Calculated properties

Task: estimate the DFT-PBE result for θ-alumina (+3% isotropic strain within the (001) plane).
Answer: mean electron mass 0.35 electron masses

Measurements on unstrained MnB2 (AlB2 type, P6/mmm) find a saturation moment per atom of 0.0833 μB (bulk magnetic measurements).
Task: estimate the SCAN result for manganese diboride (P6/mmm, No. 191) (+6.75% shear, axes [112̄0] and [0001]) (remark: not the ground state).
Answer: net moment 0.71 μB per atom

Q: What does HSE06@PBE give for TaNbO5 (Pmn21)?
A: The calculated band gap is 4.05 eV.

When ZnSe (F-43m) is measured, the volume is 22.55 Å³/atom (diffraction).
Q: What does MACE-MPA-0 (machine-learned potential) give for zinc selenide (P6₃mc, No. 186)?
A: The volume is 23.8 Å³ per atom.

Q: What does DFT-PBE give for Ag₂CuBi (Pmm2, No. 25)?
A: The volume is 19.9 Å³ per atom.

Task: estimate the DFT-r2SCAN result for SbFeO2F2 (C2/c) (at 8 GPa).
Answer: largest spin moment on one atom 4.146 μB

Task: estimate the DFT (LDA) result for Ti₂CN (R3̄m, No. 166) (+2.25% isotropic strain within the (0001) plane).
Answer: strain normal to the (0001) plane -1.322 %

Q: What does PBE+U give for La₂Mn₂O₇ (Cmc2₁, No. 36)?
A: The largest spin moment on one atom is 3.130 μB.

Task: estimate the DFT-PBE result for CoIr₂Si₆ (P3̄m1, No. 164).
Answer: lattice constant a 3.960 Å, lattice constant c 9.790 Å, density 7.644 g/cm³, mean distance to the nearest neighbour 2.388 Å, shortest distance from Si to its first shell of neighbours 2.293 Å and longest distance from Si to its first shell of neighbours 2.917 Å

As measured, unstrained HfB2 (hexagonal, P6/mmm) has a = 3.141 Å and a density of 11.2 g/cm³ (theoretical density).
Task: estimate the DFT-PBEsol result for AlB2-type hafnium diboride (+1.6% isotropic strain within the (0001) plane).
Answer: lattice constant a 3.176 Å, lattice constant c 3.419 Å, density 11.13 g/cm³, mean distance to the nearest neighbour 2.058 Å, shortest distance from B to its first shell of neighbours 1.834 Å and longest distance from B to its first shell of neighbours 1.834 Å

Task: estimate the DFT-PBE result for RhCo₂Al₃ (P3̄m1, No. 164).
Answer: energy of formation -0.74 eV per atom

Task: estimate the PET-MAD-S 1.6 (machine-learned potential) result for Ti5C2N3 (I4/mmm).
Answer: volume 9.8 Å³ per atom

Q: What does DFT-PBEsol give for IrAl₂ (Fm3̄m, No. 225) (remark: without LO-TO splitting)?
A: The top optical phonon is 326 cm⁻¹.

Q: What does DFT-PBEsol give for AlGa₃N₄ (P3m1, No. 156) (uniaxial [112̄0] strain of -1.5%)?
A: The mean electron mass is 0.21 electron masses.

Q: What does DFT-PBEsol give for GeWO₅ (I4mm, No. 107)?
A: The energy of formation is -1.79 eV per atom.

Task: estimate the DFT-r2SCAN result for HfTiN₂ (C2, No. 5) (-1.2% isotropic strain within the (001) plane).
Answer: calculated band gap 0.00 eV

Q: What does vdW-DF-cx give for Mg2CdZn3O6 (Cm) (-0.75% uniaxial strain along [001])?
A: The volume is 12.8 Å³ per atom.

Q: What does MACE-MPA-0 (machine-learned potential) give for Co3Ni2Si10 (C2/m) (+2% uniaxial strain along [010])?
A: The volume is 13.2 Å³ per atom.

Task: estimate the PBE+D3 result for Sr₂ZnBi₂ (Ibam, No. 72) (uniaxial [001] strain of -1.2%).
Answer: volume 33.7 Å³ per atom

Task: estimate the DFT-PBE result for SrCaO₂ (Pnma, No. 62).
Answer: mean electron mass 0.58 electron masses

Q: What does PET-MAD-S 1.6 (machine-learned potential) give for Al₄Zr₂C₅ (R3̄m, No. 166) (-0.75% isotropic strain within the (0001) plane)?
A: The energy relative to the unstrained cell is 1.944 meV/atom and the mean in-plane stress, positive in tension is -3.492 GPa.

Q: What does PET-OMAD-S (machine-learned potential) give for GaB₂As₂Sb (P3m1, No. 156)?
A: The elastic constant C44 is 51.54 GPa, the Poisson's ratio (Hill average) is 0.242, the Vickers hardness (empirical estimate) is 8.520 GPa, the longitudinal speed of sound in a polycrystal is 5.445 km/s, the transverse speed of sound in a polycrystal is 3.175 km/s and the elastic Debye temperature is 400.5 K.

Q: What does DFT-PBE give for Na₄TeO₅ (P1̄, No. 2) (remark: doubtful)?
A: The hole mass (harmonic mean over directions) is 7.725 m_e.

Task: estimate the DFT-r2SCAN result for a two-dimensional structure of HfSeTe (in-plane ε_xx = ε_yy = +4.8%) (remark: doubtful).
Answer: electron affinity 4.68 eV